DFT results

G0W0 with the Bethe-Salpeter equation (from r2SCAN) gives GaGeO3 [P-31m] a calculated Eg^opt (G0W0+BSE) of 4.48 eV, an energy of the lowest-lying direct excitonic state at the G₀W₀+BSE level of 4.55 eV and a calculated exciton binding energy included in the optical gap of 0.28 eV.

G0W0 with the Bethe-Salpeter equation (from r2SCAN) gives LiMgHfNbO₆ [R3, No. 146] a calculated Eg^opt (G0W0+BSE) of 5.07 eV, an energy of the lowest-lying direct excitonic state at the G₀W₀+BSE level of 5.10 eV and a calculated exciton binding energy included in the optical gap of 1.38 eV.

G0W0 with the Bethe-Salpeter equation (from r2SCAN) predicts that TiP₂S₆ [Fdd2, No. 43] has a calculated Eg^opt (G0W0+BSE) of 2.03 eV, an energy of the lowest-lying direct excitonic state at the G₀W₀+BSE level of 2.05 eV and a calculated exciton binding energy included in the optical gap of 0.59 eV.

G0W0 with the Bethe-Salpeter equation (from r2SCAN) predicts that SrB2O3F2 [P321] (remark: estimated for the indirect exciton, with the direct one at 9.90 eV) has a calculated Eg^opt (G0W0+BSE) of 9.70 eV.

G0W0 with the Wannier-Mott model (from r2SCAN) gives Cs3Sb2Br9 [P-3m1] (remark: with the binding by the Wannier-Mott model) a calculated Eg^opt (G0W0+BSE) of 2.95 eV. In experiments on it, the optical gap is 2.52 eV (powder, absorption edge).

G0W0 with the Bethe-Salpeter equation (from r2SCAN) gives C₆ON₄Se₄ [Cm, No. 8] (remark: estimated for the indirect exciton, with the direct one at 1.34 eV) a calculated Eg^opt (G0W0+BSE) of 1.24 eV.

G0W0 with the Wannier-Mott model (from r2SCAN) gives CdGaAlS₄ [I-4, No. 82] (remark: with the binding by the Wannier-Mott model) a calculated Eg^opt (G0W0+BSE) of 3.96 eV and an energy of the lowest-lying direct excitonic state at the G₀W₀+BSE level of 3.98 eV.

G0W0 with the Bethe-Salpeter equation (from r2SCAN) gives NbSbO4 [Pna21] (remark: estimated for the indirect exciton, with the direct one at 3.96 eV) a calculated Eg^opt (G0W0+BSE) of 3.76 eV. In experiments on NbSbO4 (Pna21), the band gap is 3.12 eV (powder).

G0W0 with the Bethe-Salpeter equation (from r2SCAN) predicts that CsBC₂O₆ [I-42d, No. 122] has a calculated Eg^opt (G0W0+BSE) of 5.94 eV, an energy of the lowest-lying direct excitonic state at the G₀W₀+BSE level of 5.94 eV and a calculated exciton binding energy included in the optical gap of 3.04 eV.

G0W0 with the Wannier-Mott model (from r2SCAN) predicts that pyrochlore cadmium pyroantimonate (remark: estimated for the indirect exciton, with the direct one at 2.59 eV, and with the binding by the Wannier-Mott model) has a calculated Eg^opt (G0W0+BSE) of 2.45 eV.

G0W0 with the Bethe-Salpeter equation (from r2SCAN) predicts that C26H22O2N6S16 [P-1] (remark: estimated for the indirect exciton, with the direct one at 1.87 eV) has a calculated Eg^opt (G0W0+BSE) of 1.51 eV.

G0W0 with the Bethe-Salpeter equation (from r2SCAN) predicts that SnNbO3F [Cc] has a calculated Eg^opt (G0W0+BSE) of 3.67 eV, an energy of the lowest-lying direct excitonic state at the G₀W₀+BSE level of 3.68 eV and a calculated exciton binding energy included in the optical gap of 0.44 eV.